According to rev-vdW-DF2, BaCdPH (space group P6$_3$mc) has a volume of 23.6 A^3/atom.
According to DFT-HSE06, Cr$_2$InB (space group P6$_3$/mmc) (remark: doubtful) has a volume of 14.7 A^3/atom.
At the DFT-PBEsol level, BeHgS$_2$ (space group P$\bar{4}$m2) (-0.75% uniaxial strain along [001]) shows a volume of 19.0 A^3/atom.
At the r2SCAN+SOC level, In$_2$Al$_5$As$_4$Bi$_3$ (space group R3m) shows a volume of 28.2 A^3/atom.
According to WC, ordered Mg$_{0.75}$Hg$_{0.25}$Te (space group P$\bar{4}$3m) has a volume of 34.1 A^3/atom.
As measured, Au (Fm-3m) has a volume of 16.96 Å³/atom (diffraction). At the HISS level, Au (space group Fm$\bar{3}$m) shows a volume of 17.5 A^3/atom.
According to DFT-r2SCAN, In2Ga2BAs5 (space group I-4m2) (+3% uniaxial strain along [110]) has a volume of 23.2 A^3/atom.
At the rVV10 level, RuO$_4$ (space group I$\bar{4}$2m) (at 6 GPa) shows a volume of 12.5 A^3/atom.